Computed values

At the rVV10 level, monoclinic AgNCO [No. 11] ((001) biaxial strain, ε = +2%) (remark: without LO-TO splitting) shows an ω<sub>max</sub>(Γ) of 2150 cm^-1. In experiments on unstrained AgNCO (P21/m), the highest zone-centre phonon is 2152 cm⁻¹ (powder, FT-IR absorption).

At the PET-OMat-S (machine-learned potential) level, hexagonal barium gallium silicide Ba<sub>2</sub>Ga<sub>3</sub>Si [No. 191] (remark: without LO-TO splitting) shows an ω<sub>max</sub>(Γ) of 286 cm^-1.

At the PBEsol level, monoclinic ordered Ca<sub>2</sub>SiSe<sub>0.5</sub>S<sub>3.5</sub> [No. 6] (remark: doubtful) shows a conduction-band effective mass of 0.94 m0.

According to PBEsol, orthorhombic ordered Cd<sub>0.25</sub>Zn<sub>0.75</sub>Se [No. 25] has a formation energy of -0.6 eV per atom.

At the vdW-DF3-opt2 level, tetragonal Cu<sub>2</sub>Rh<sub>3</sub>Al<sub>5</sub> intermetallic [No. 123] shows a theoretical band gap of 0.0 eV.

At the MACE-MPA-0 (machine-learned potential) level, Gd3NiAg2 [P4/mmm] shows a Voigt–Reuss–Hill shear modulus of 24.52 GPa, a Young's modulus (Voigt–Reuss–Hill average) of 65.34 GPa, a second-order elastic constant C<sub>11</sub> of 98.92 GPa, a second-order elastic constant C<sub>12</sub> of 45.30 GPa, a second-order elastic constant C<sub>13</sub> of 51.26 GPa and a second-order elastic constant C<sub>33</sub> of 91.08 GPa.

According to PBEsol, Sr2Ag3In [Cm] (at 2 GPa) has a volume per atom of 25 Å³/atom.

At the PBEsol level, rhombohedral ordered Sn<sub>0.875</sub>Si<sub>0.125</sub> [No. 160] shows a minimum optical phonon frequency ω<sub>min</sub> at the Γ point (imaginary modes negative) of 28.79 cm^-1.

At the TPSSh level, cubic thallium niobium selenide Tl<sub>3</sub>NbSe<sub>4</sub> [No. 217] shows a volume per atom of 31 Å³/atom.

At the HSE06 level, CsNaZnS2 [I-4m2] shows a minimum optical phonon frequency ω<sub>min</sub> at the Γ point (imaginary modes negative) of 45.35 cm^-1.

At the r2SCAN+rVV10 level, monoclinic BiSb<sub>3</sub>S<sub>4</sub>TeSe [No. 8] (remark: doubtful: it includes the strain energy of another functional's geometry) shows a ΔE<sub>mix</sub> vs. Cm BiSb<sub>3</sub>S<sub>4</sub>Te<sub>2</sub> and Cm BiSb<sub>3</sub>S<sub>4</sub>Se<sub>2</sub> of 1.786 meV atom⁻¹.

According to PET-MAD-S 1.6 (machine-learned potential), orthorhombic indium gallium aluminum phosphide In<sub>2</sub>GaAl<sub>3</sub>P<sub>6</sub> [No. 21] has a formation energy of -0.6 eV per atom.

At the PBEsol level, trigonal rubidium magnesium rhodium chloride RbMgRhCl<sub>6</sub> [No. 149] (remark: without LO-TO splitting) shows an ω<sub>max</sub>(Γ) of 340 cm^-1.

According to HSE12s, monoclinic Zn<sub>2</sub>HgBeMg<sub>2</sub>Te<sub>6</sub> [No. 5] has a volume per atom of 30 Å³/atom.

According to PBEsol, TiTaN2 [Pmmn] has a minimum optical phonon frequency ω<sub>min</sub> at the Γ point (imaginary modes negative) of 142.0 cm^-1, an EPC constant λ of 0.380 and a mean free path of electrons at 300 K of 6.367 nm.

According to revTPSS, tetragonal Sr<sub>2</sub>CaAg<sub>3</sub> intermetallic [No. 123] has a volume per atom of 28 Å³/atom.